DFT results

With r2SCAN meta-GGA, we obtain for cubic CaSi2 in Fm-3m, No. 225 a formation enthalpy of 0.54 eV per atom. In experiments on CaSi2 (6-layer polytype, R-3m), the formation enthalpy is -113.4 kJ/mol (powder, 298 K, Knudsen effusion mass spectrometry and microbalance).